DFT results

At the PBEsol level, Al₂SiO₅ (Pnnm, orthorhombic) (under 8 GPa pressure) shows an average volume per atom of 10 A^3/atom. In experiments on Al2SiO5 (Pnnm) at ambient pressure, the volume is 10.70 Å³/atom (298 K, diffraction).